Calculated properties

weberite-type Ag2ZnFeF7, (101) surface, terminated by 2 F, with 2 F and AgZn2Fe beneath, from the bulk band edges by hybrid DFT (HSE06) => valence band maximum below the vacuum level 7.7 eV
monoclinic Ga2S3 (space group Cc, no. 9), Cr(Ga), Wyck. 4a, frac. coords. 0.16 0.4 0.49 by r2SCAN with HSE06 band edges => ZPL for capture of a valence-band hole (initial charge state -1) 1.64 eV, Franck-Condon shift d_FC for capture of a hole by a center of charge -1 0.36 eV, average phonon energy for hole capture in charge state -1 39 meV, lower bound on the HR factor for hole capture at charge -1 9.4, classical barrier ΔE_b for non-radiative hole capture in the -1 charge state 1.14 eV, peak emission energy E_em for hole capture at charge -1 (if radiative) 1.28 eV
La2Ir3Sb4 (space group Pnma, no. 62), (001) surface, terminated by Sb (out of IrSb), with half a layer of La, Ir (out of IrSb), Sb, La, IrSb2, Ir, Ir, IrSb2, La, Sb, IrSb, 2 La, IrSb and Sb beneath by DFT (r2SCAN) => average surface stress (f_xx + f_yy)/2 (positive in tension) 0.0 N/m
Cr0.381Mo0.619Si2 (space group P6222, no. 180), random solid solution by hybrid DFT (HSE06) => theoretical band gap 1.0 eV
Sr2InTaO6 (space group C2/m, no. 12), Vac(Ta)^{0}, Ta-rich by DFT (r2SCAN) => E_form 17.1 eV
Mg2SnO4 (space group P4122), (110) surface, ending in half a plane of Mg over MgO2, from the bulk band edges by DFT (r2SCAN) => electron affinity (EA) 2.9 eV
C2H10N2O6P2Zn2 (space group P21/c, no. 14), Vac(N) by hybrid DFT (HSE06) => trap level E_t − E_v (+1/-1) 3.87 eV, trap depth E_c − E_t (+1/-1) 3.23 eV
MgIrP (space group P21/c), (010) surface, ending in MgIrP over MgIrP by DFT (r2SCAN) => average surface stress (f_xx + f_yy)/2 (positive in tension) 0.6 N/m
CaCu5-type SrPt5 by DFT (r2SCAN) => V/N 19 Å³ per atom; vs measured: volume = 18.35 Å³/atom (diffraction)
rutile SnO2, Vac(Sn), growth conditions giving the lowest defect formation energy by r2SCAN with HSE06 band edges => charge-state -3 formation energy (E_F at the VB maximum) 15.37 eV, charge-state -4 formation energy (E_F at the VB maximum) 18.03 eV
double perovskite Ba2MnMoO6, (111) surface, terminated by half a layer of Mn, with BaO3 beneath by r2SCAN+U => specific surface energy 1.0 J m-2
monoclinic GaAlO3 (space group C2/m), Ga on Al's site, in the growth that favours it most by r2SCAN with HSE06 band edges => charge-state 0 formation energy (E_F at the VB maximum) 0.15 eV
L12 FePt3 (space group Pm-3m, no. 221), dilute-limit Si incorporation by DFT (r2SCAN) (remark: it replaces Pt) => enthalpy of dissolution per solute atom at saturation 0.61 eV, volume change ΔV -2.5 Å³ per solute atom
Ba2BiInS5 (space group Cmc21), Ba vacancy, site 4a at 0 0.13 0.37, in the growth that favours it most by r2SCAN+rVV10 with HSE06 band edges (remark: further charges may be stable) => formation energy with the Fermi level at midgap 1.06 eV
AgCd2GaS4 (space group I-42m), Ga on Cd's site by hybrid DFT (HSE06) => trap level E_t − E_v (+1/0) 2.07 eV, trap depth E_c − E_t (+1/0) 0.03 eV
Sr3AlSb3 (space group Cmce, no. 64), Mg(Al) by hybrid DFT (HSE06) => trap level E_t − E_v (0/-1) 0.03 eV, trap depth E_c − E_t (0/-1) 1.00 eV